Calculations on monoclinic Zr₂HfBa₃P₆ (C2/m, monoclinic) with r2SCAN yield a DOS within ~0.4 eV of EF of 0.158 states/eV per atom, a VRH shear modulus G of 47.56 GPa, a VRH-averaged elastic modulus E of 118.0 GPa, an isotropic Poisson ratio (VRH) of 0.240, an aggregate compressional wave velocity VP of 5.104 km/s and a S-wave velocity of the polycrystalline material of 2.985 km/s.
With optB88-vdW, we obtain for NiAs-type IrSn (P63/mmc) an average volume per atom of 20.1 A^3/atom. In experiments on it, the volume is 19.05 Å³/atom (diffraction).